First-principles data

ZnHg2S3 in Cmc21, orthorhombic; r2SCAN+rVV10; atomic volume: 23 Å3/atom
ScFe3B2 in P6/mmm, (11-20) surface; r2SCAN; surface energy σ: 2.5 J/m^2
silver metaborate in Cc, monoclinic; r2SCAN; calculated density: 4.38 g/cm^3; formation energy with respect to competing phases: 63 meV/atom; cohesive energy (E_coh): 5.31 eV atom⁻¹
ordered BeGeAs1.5P0.5 in C2, monoclinic; r2SCAN; bulk modulus B: 80 GPa
VMg2O3 in C2/m, monoclinic; r2SCAN+U; atomic volume: 10 Å3/atom
MnMoHf in Imma, orthorhombic; r2SCAN; largest atomic magnetic moment: 2.53 μB; μ0M: 0.00 T; abs(P(EF)): 0.00 %; lowest energy among non-FM spin configurations, referenced to FM: -64 meV per magnetic atom
K2NaVOF5 in I4mm; r2SCAN+U; calculated density: 3.11 g/cm^3; formation energy with respect to competing phases: -32 meV/atom
MnPbSrS4 in Fdd2, orthorhombic; r2SCAN+rVV10; magnetic moment per atom: 0.0 Bohr magnetons per atom
PdCdTeO6 in P-31c, trigonal; HSE06; calculated min. direct gap: 3.39 eV
SrLiAs in Pnma, orthorhombic; r2SCAN; atomic volume: 23 Å3/atom [observed: volume = 23.13 Å³/atom (295 K, diffraction)]
Ga4GeSb2Se in I-42m, tetragonal; AFQMC on cohesion (against r2SCAN); AFQMC correction to the cohesive energy: 0.15 eV atom⁻¹
Li5Ni2Fe5O12 in C2; derived from the RPA on the spins' coupling (on r2SCAN+U's orbitals); ΔE_RPA = E(FM) − E(lowest antiparallel order): 66 meV per magnetic atom
NaCl-type thulium mononitride; r2SCAN; bulk modulus B: 188 GPa
olivine-type calcium thiosilicate; HSE06; calculated min. direct gap: 4.25 eV
BeCd3S4 in I-42m, tetragonal; AFQMC on cohesion (with the RPA's size correction); AFQMC cohesive energy: 3.272 eV atom⁻¹; correlation fraction of the cohesive energy (E_coh^corr/E_coh): 36 %
magnesium carbodiimide in R-3m, rhombohedral; GW (G0W0 from HSE06); calculated band gap: 7.0 eV